Formula & Space group & Case & experiment & Theory & Remark & Result \\
\hline
Mg₃Cu₂O₅ & I4/mmm, No. 139 & - & - & PBEsol & - & mass per unit volume 5.019 g/cm3; mean distance to the closest neighbouring atom 2.077 Å; lattice constant a 2.979 Å; c 20.88 Å; ⟨d⟩ from the Cu site to its 6 NNs 2.101 Å \\
Cd5ZnSe6 & R3 & - & - & PBEsol & - & lattice constant a 7.361 Å; c 20.84 Å; mass per unit volume 5.610 g/cm3; mean distance to the closest neighbouring atom 2.554 Å \\
TaWS₄ & - & freestanding sheet, +4.5% uniaxial strain along a shortest lattice vector & - & PBE & - & work function Φ 5.85 eV \\
ZrCl (zirconium monochloride) & - & freestanding sheet, -0.8% biaxial strain in its plane & - & r²SCAN & without LO-TO splitting & maximum zone-center phonon frequency (no LO-TO splitting) 311 cm-1 \\
ordered ZrS₀.₅Se₁.₅ & - & freestanding sheet & - & GFN1-xTB (tight binding) & - & calculated energy band gap 0.71 eV \\
wurtzite SiGe & P63mc & - & - & r²SCAN & - & average volume per atom 21.4 Å^3/atom \\
HfN (hafnium mononitride) & P6₃/mmc, No. 194 & at 5 GPa & HfN (Fm-3m) at ambient pressure: density = 14 g/cm³ & PBEsol & - & lattice constant a 3.102 Å; c 5.349 Å; mass per unit volume 14.34 g/cm3; mean distance to the closest neighbouring atom 2.235 Å; minimum distance from Hf to its nearest neighbors 2.235 Å; maximum distance from Hf to its first-shell neighbors 2.235 Å \\
AgNbO3 & R3c & - & AgNbO3 (Pbcm): volume = 12.15 Å³/atom (292 K, diffraction) & PBE & - & average volume per atom 12.6 Å^3/atom \\